Compound, Space group, System, Functional, Remark, Result, measured
tetragonal TiPd2, I4/mmm, "uniaxial [100] strain of +3%, laterally clamped", HSE06, without LO-TO splitting, maximum zone-center phonon frequency (no LO-TO splitting) 207 cm⁻¹, -
hexagonal silver aluminate (AgAlO2), P63/mmc, "ε_[0001] = +2%, uniaxial", PBEsol, without LO-TO splitting, maximum zone-center phonon frequency (no LO-TO splitting) 766 cm⁻¹, "unstrained AgAlO2 (3-layer polytype, R-3m): highest zone-centre phonon 711 cm⁻¹ (powder, Raman)"
rhombohedral MgMnAu3Sn, R3m, -, r²SCAN, not the ground state, total magnetic moment per atom 0.75 μB per atom, -
trigonal Zr2SnS5Se, P3m1, under 1 GPa, rVV10, without LO-TO splitting, maximum zone-center phonon frequency (no LO-TO splitting) 335 cm⁻¹, -
tetragonal ordered Mg0.75Zn0.25Au, P4/mmm, -, PBEsol, -, electrical resistivity at 300 K 7.7 uOhm cm, -
rhombohedral BaRh2Sn, R-3m, -, PBEsol, without LO-TO splitting, maximum zone-center phonon frequency (no LO-TO splitting) 218 cm⁻¹, -
tetragonal ordered Sn0.5Ge0.5O2, I-4m2, -, PBEsol, doubtful, κ_L perpendicular to c at 300 K 11.27 W/m·K; lattice thermal conductivity κ_L along c at 300 K 9.632 W/m·K, -
orthorhombic KLi2F3, Immm, under biaxial strain of +1.6% in the (010) plane, HSE06, -, calculated lowest direct band-gap energy E_dir 9.255 eV; strain energy 1.344 meV per atom; mean biaxial stress (tension positive) 1.117 GPa, -
orthorhombic MgNiZn, Imma, with the lattice vectors of MgIrZn, rSCAN, -, electronic DOS in a window of about ±0.2 eV centered on the Fermi energy 0.421 states/eV per atom, -
monoclinic Ca5B3O9F, Cm, -, r²SCAN, without LO-TO splitting, maximum zone-center phonon frequency (no LO-TO splitting) 1342 cm⁻¹, -
cubic Ba2AlVO6, Fm-3m, -, PET-MAD-S 1.6 (machine-learned potential), -, mean atomic volume 11.9 Å3/atom, -
Cs6Au4BrCl, I4/mmm, -, MACE-MPA-0 (machine-learned potential), -, formation energy -0.87 eV atom⁻¹, -
monoclinic sulphur trioxide (SO3), P21/c, under biaxial strain of +2.25% in the (001) plane, rVV10, -, mean atomic volume 13.6 Å3/atom, unstrained SO3 (P21/c): volume 13.78 Å³/atom (diffraction)
orthorhombic ordered ScP0.25Sb0.75, Cmmm, -, PET-OMAD-S (machine-learned potential), without LO-TO splitting, maximum zone-center phonon frequency (no LO-TO splitting) 270 cm⁻¹, -
cubic YScPdCu, F-43m, -, HISS, -, elastic modulus C44 20.59 GPa; ν (Hill average) 0.368; polycrystalline longitudinal sound velocity 4.430 km s⁻¹; S-wave velocity of the polycrystalline material 2.026 km s⁻¹; Debye characteristic temperature from elastic data 252.0 K, -
rhombohedral Ba4N2HI, R-3m, "ε_[0001] = +1.5%, uniaxial", PBEsol, without LO-TO splitting, maximum zone-center phonon frequency (no LO-TO splitting) 689 cm⁻¹, -
A15 V3Au, Pm-3n, -, r²SCAN, -, lowest ω_opt(Γ) (< 0 if imaginary) 86.28 cm⁻¹, -
trigonal TlNaCu2Se2, P-3m1, -, r²SCAN, -, effective mass of electrons 0.46 m0, -
Cd4HgS2Se3, R3m, -, r²SCAN, without LO-TO splitting, maximum zone-center phonon frequency (no LO-TO splitting) 285 cm⁻¹, -
LuTi2Ga4, I4/mmm, +2.4% uniaxial strain along [001], HSE12+SOC, -, electronic DOS in a window of about ±0.2 eV centered on the Fermi energy 0.435 states/eV per atom; strain energy 4.251 meV per atom; σ_uniaxial (tensile > 0) 3.115 GPa, -
tetragonal Zn2SnSe4, I-4, under 3 GPa, PBEsol, without LO-TO splitting, maximum zone-center phonon frequency (no LO-TO splitting) 251 cm⁻¹, -
NaF3, R-3m, -, HSE06, -, formation energy -1.21 eV atom⁻¹, -
tetragonal La2CdCu, P4/mmm, -, r2SCAN+SOC, -, formation energy -0.24 eV atom⁻¹, -
orthorhombic ordered HgSe0.75S0.25, Amm2, "ε_[010] = -4.5%, uniaxial", N12, -, mean atomic volume 29.7 Å3/atom, -